* HfSnO4 (space group P-4m2), under 20 GPa pressure: SCAN volume 10 Å³/atom
* CuPt-ordered In0.5Ga0.5Sb (space group R3m): PET-MAD-S 1.6 (machine-learned potential) volume 32 Å³/atom
* Hf2TiMoSi2 (space group P21/m), (010) plane strained biaxially by -2.4%: GGA-PBE volume 17 Å³/atom
* LiGaSTe (space group Fmmm), at 1 GPa: SevenNet-l3i5 (machine-learned potential) volume 20 Å³/atom
* Sc3YIn2Ga3N9 (space group P31m): PET-MAD-S 1.6 (machine-learned potential) volume 11 Å³/atom
* MgInAlO4 (space group R3m), under 6 GPa pressure: PBE+D4 volume 11 Å³/atom
* CsGa7 (space group R-3m): MS2 volume 23 Å³/atom [experiment: volume 22.97 Å³/atom (diffraction)]
* Ga2AlP3 (space group I-4m2): GGA-PBE volume 21 Å³/atom